Simulation summary

crystal; space group; system; lab value; functional; remark; result
Zn7CdS8; Pm; -; -; HSE06 hybrid DFT; -; "calculated max. energy gap near E_F 3.117 eV; calculated energy of the lowest unoccupied state relative to the highest occupied state 3.117 eV"
SnTi2; P63/mmc; point defect Sb_Sn, 6.25% Sb-doped; -; HSE06 hybrid DFT; -; density of electronic states g(E) within roughly 0.4 eV on either side of the Fermi level 0.545 states/eV per atom
SnCrO4; I-4m2; point defect Vac_Sn^0, simulation box of 30 atoms; -; GGA-PBEsol; -; "average outward movement of the atoms coordinating the defect site 0.174 Å; largest host-atom relaxation distance 0.485 Å"
FeCaOSe; P21; -; FeCaOSe (Cmc21): ordered moment = 3.52 μB (for Fe, 5 K, powder neutron diffraction); r2SCAN meta-GGA; -; largest on-site spin moment 3.164 μB
HgEuGeSe4; Ama2; point defect Ga_Ge, 1 in every 4 substituted; -; PET-OMat-S (machine-learned potential); -; substitution energy E_sub -0.75 eV
Ca2SrO3; P-3m1; -; -; GGA-PBEsol; -; "hole effective mass (harmonic mean over directions) 0.812 m_e; Voigt–Reuss–Hill shear modulus 70.76 GPa; isotropic Young's modulus in the Voigt–Reuss–Hill (VRH) scheme 173.8 GPa; elastic constant C11 196.5 GPa; elastic constant C12 59.92 GPa"
TiCo4Rh3; Pmm2; -; -; r2SCAN meta-GGA; doubtful: it includes the strain energy of another functional's geometry; E_f -0.08 eV atom⁻¹
Al2Ru3Mo; P4/mmm; (110) face, 8.4-Å-thick slab; -; GGA-PBEsol; -; work function Φ 4.82 eV